Calculated properties

With GGA-PBE, we obtain for Hf1 S4 Zr1(010) surface (space group P2_1/m, monoclinic) (film thickness 5.6 Å) a theoretical E_gap of 0.7 eV. With LDA, we obtain for a phosphorus-on-sulfur substitution (PS) in 1T-SnSSe (sublattice concentration 1/9) a theoretical maximum bandgap in the neighbourhood of the Fermi energy of 0.493 eV and a theoretical energy gap between occupied and unoccupied states of 0.000 eV. Measurements on SnSSe (alloy, P-3m1) find a band gap of 1.59 eV (nanostructure, diffuse reflectance). Calculations on In2GaAl3Sb6 (space group Cm) with r²SCAN yield a cell length a of 14.75 Å, a length of lattice vector b of 4.453 Å, a unit cell dimension c of 12.60 Å, a theoretical density of 4.926 g/cm^3, a ⟨d_NN⟩ of 2.691 Å and a conventional unit cell angle β of 115.2 °. Calculations on the (001) surface of Sn (space group Fm-3m) (9.5 Å film) with r²SCAN yield a surface energy of 0.3 J m⁻². As measured, Sn (phase not stated) has a mean surface energy of 0.68 J/m² (at melting point). Calculations on an atomically thin sheet of S1 Se1 W1 (space group R3m, rhombohedral) (1-layer slab) with HSE06@PBE (remark: doubtful) yield a conduction band minimum below the vacuum level of 2.9 eV. With SevenNet-l3i5 (machine-learned potential), we obtain for fcc iridium(001) surface (film thickness 9.6 Å) a surface energy of 2.7 J m⁻². With r²SCAN, we obtain for Ba1 Fe2 Se3(001) surface (space group Pnma, orthorhombic) (film thickness 8.9 Å) (remark: not the ground state; doubtful: it includes the strain energy of another functional's geometry) a surface energy of 0.7 J m⁻². With PBE+D4, we obtain for Ba1 Cd2 P2(10-11) surface (space group P-3m1, trigonal) (film thickness 3.4 Å) (remark: doubtful: it includes the strain energy of another functional's geometry) a surface energy of 0.6 J m⁻². With GGA-PBEsol, we obtain for the (100) surface of PdPtSn8 (space group C222) (9.6 Å film) a D(E) averaged from about 0.2 eV below to about 0.2 eV above E_F of 0.431 states/eV per atom. Calculations on an atomically thin sheet of Ga8 S3 Se5 (space group Cm, monoclinic) (number of layers: 2) with revPBE+D3 (remark: doubtful) yield a conduction band minimum below the vacuum level of 3.5 eV. With MACE-MPA-0 (machine-learned potential), we obtain for Cl2 I1 Tl3(11-20) surface (space group P-6m2, hexagonal) (film thickness 6.9 Å) a surface energy of 0.1 J m⁻². With vdW-DF-C09, we obtain for a neutral tungsten vacancy defect (VW) (next to 3 Se and 3 Te) in Mo2 Se1 Te7 W2 (space group P3m1, trigonal) (36-atom simulation cell) (remark: doubtful: the moment doesn't fit the electron count, so bands are partly filled on this k-mesh) a theoretical energy gap between occupied and unoccupied states of 0.000 eV. Calculations on Ga1 Si1 Ti2(010) surface (space group Pmc2_1, orthorhombic) (film thickness 15.3 Å) with GGA-PBEsol yield a vacuum work function of 4.3 eV. With GGA-PBE, we obtain for a sulfur-on-tellurium substitution (STe) in wurtzite magnesium telluride (sublattice concentration 1/18) a theoretical maximum bandgap in the neighbourhood of the Fermi energy of 2.501 eV and a theoretical energy gap between occupied and unoccupied states of 2.501 eV. When undoped MgTe (β, wurtzite, P63mc) is measured, the band gap is 3.49 eV (direct). With LDA, we obtain for rutile hafnium oxide(110) surface (film thickness 10.1 Å) a theoretical E_gap of 2.7 eV. Experiment gives bulk HfO2 (phase not stated) a band gap of 5.65 eV (300 K). With GGA-PBE, we obtain for the (10-11) surface of TaN (space group P-62m) (9.7 Å film) a vacuum work function of 4.1 eV. In the lab, TaN (phase not stated) shows a work function of 4.3 eV (film, approximate, gate metal). With PBE+rVV10L, we obtain for a neutral Sn vacancy in Zn2SnGeO6 (space group R3) (40-atom cell, from the pure elements) (remark: doubtful: it includes the strain energy of another functional's geometry) a defect formation energy of 9.3 eV. With WC, we obtain for the (10-10) surface of HfZr2N3 (space group P-3m1) (11.1 Å film) a D(E) averaged from about 0.2 eV below to about 0.2 eV above E_F of 0.354 states/eV per atom. With GGA-PBEsol, we obtain for a magnesium-on-copper substitution (MgCu) (site 2 of 4) in Br1 Cl3 Cu4 (space group P3m1, trigonal) (doped with 6.25% magnesium) a theoretical maximum bandgap in the neighbourhood of the Fermi energy of 0.380 eV and a theoretical energy gap between occupied and unoccupied states of 0.000 eV. Calculations on AlSb (space group F-43m) with r²SCAN+D3(BJ) yield a G_Hill of 32.59 GPa, a modulus of elasticity (Hill average) of 82.33 GPa, a stiffness matrix element C11 of 87.97 GPa, a stiffness matrix element C12 of 42.90 GPa, a stiffness matrix element C44 of 41.73 GPa and a Poisson's ratio ν_H in the Hill approximation of 0.263. Experimentally, it has a shear modulus of 31.1 GPa (zincblende, isotropic polycrystal average), a Young's modulus of 83 GPa (polycrystal, 298 K), a C11 of 87.7 GPa (single crystal, 300 K), a C12 of 44.3 GPa (300 K), a C44 of 41.6 GPa (300 K) and a Poisson's ratio of 0.268 (isotropic average of measured elastic constants). With PBE0, we obtain for Hf2 S6 Zr1 (space group P-3m1, trigonal) a theoretical maximum bandgap in the neighbourhood of the Fermi energy of 2.417 eV and a theoretical energy gap between occupied and unoccupied states of 2.417 eV. With r²SCAN, we obtain for a neutral lanthanum vacancy defect (VLa) in H6 K1 La1 Zn1 (space group P3m1, trigonal) (54-atom supercell, elemental reference states) a defect formation energy of 6.9 eV. With GGA-PBEsol, we obtain for Pd2 S1 Se2 Te1 (space group P2_1, monoclinic) (remark: doubtful) a length of lattice vector b of 8.317 Å. With GGA-PBEsol, we obtain for a neutral Mg vacancy in Mg4ZnO5 (space group I4/m) (40-atom cell) (remark: doubtful: the moment doesn't fit the electron count, so bands are partly filled on this k-mesh) a cell spin magnetic moment of 0.963 μB and a maximum atom-resolved spin moment of 0.149 μB.